DFT results

According to PBEsol, WNb2Mo3 (Amm2) has a mean density of states in a window of roughly ±0.2 eV centred on E_F of 0.509 states/eV per atom, a G_VRH of 109.4 GPa, a polycrystalline Young's modulus (Hill) of 287.0 GPa, a Drude plasma energy ħω_p averaged over directions of 7.781 eV, a ρ_0λ averaged over transport directions of 7.190 10⁻¹⁶ Ω m² and a polycrystalline Poisson's ratio ν (Hill average) of 0.312.
At the WC level, RbLi2Sb (R-3m) shows a computed lowest direct band-gap energy E_dir of 0.544 eV.
According to PBEsol, ScZr2ZnN (P4/mmm) has a softest optical mode frequency at q = 0 (negative if unstable) of 130.8 cm⁻¹.
According to r2SCAN, Li2AuAs (Cmcm) has a volumetric mass density of 6.732 g/cm³, an average nearest-neighbor distance of 2.574 Å, an a-axis length of 7.739 Å, a lattice parameter b of 6.507 Å and a mean bond length between the Li site and its 15 nearest neighbours of 3.107 Å.
At the MACE-MPA-0 (machine-learned potential) level, Mo3Cr (Immm) (remark: without LO-TO splitting) shows a highest Γ-point phonon frequency of 240 cm⁻¹.
According to HSE06, Au3Pd (Pmm2) (remark: doubtful: it includes the strain energy of another functional's geometry) has a formation energy per atom of -0.07 eV per atom. As measured, Au3Pd (alloy, Fm-3m) has a formation enthalpy of -32 kJ/mol, or -0.082 eV/atom (298 K, direct reaction calorimetry).
According to PET-OMat-S (machine-learned potential), HfRuNiZn (Pmmm) has a G_VRH of 72.05 GPa, a polycrystalline Young's modulus (Hill) of 189.2 GPa, a polycrystalline Poisson's ratio ν (Hill average) of 0.313, a longitudinal wave velocity of the polycrystalline aggregate of 4.805 km/s, a S-wave velocity of the polycrystalline material of 2.508 km/s and a Debye temperature derived from elastic moduli of 341.6 K.
At the TASK level, RbScSe2 (P-3m1) shows a m_e* of 0.89 mₑ.
At the GFN1-xTB (tight binding) level, rock-salt PbSe (Fm-3m) (uniaxial [111] strain of -1.2%) shows a strain energy of 0.593 meV atom⁻¹ and a stress along the uniaxial loading direction (positive for tension) of -0.617 GPa.
According to SevenNet-l3i5 (machine-learned potential), TiWN2 (I41/amd) has a formation energy per atom of -0.84 eV per atom.
According to HSE06, Co2AlSi (P4/mmm) has a cell volume per atom of 10.8 A^3/atom.
At the PBEsol level, InGaBi2 (I-42d) shows a cell volume per atom of 34.7 A^3/atom.
According to rVV10, HF (Cmc21) (at 1 GPa) (remark: without LO-TO splitting) has a highest Γ-point phonon frequency of 3058 cm⁻¹.
At the WC level, CdGeO3 (R-3c) shows a formation energy per atom of -1.42 eV per atom.
According to r2SCAN+D3(BJ), Ba2Zn4AlGaSn2 (Amm2) has a mean density of states in a window of roughly ±0.4 eV centred on E_F of 0.322 states/eV per atom and an enthalpy of mixing ΔH_mix from the I4mm end members BaZn2AlSn and BaZn2GaSn of 0.979 meV atom⁻¹.
According to HSE06, RbCuS (I4/mmm) (remark: doubtful: it includes the strain energy of another functional's geometry) has a formation energy per atom of -0.85 eV per atom.